Formula & Space group & Case & Theory & Computed VBM–CBM gap [eV] & experimental value \\
\hline
Mo6MgCd & Pm-3 & 1 + 1 superlattice & BLYP & 0.00 & - \\
VCoIrSi₃ & No. 160 & superlattice period 1 + 1 & mBEEF & 0.00 & - \\
Cu₃AsSe₂S₂ & No. 111 & superlattice period 2 + 2 & HSE & 0.00 & - \\
AlB2-type WB2 & P6/mmm & - & rSCAN & 0.00 & WB2 (P63/mmc): band gap = 0 eV (metallic, no gap) \\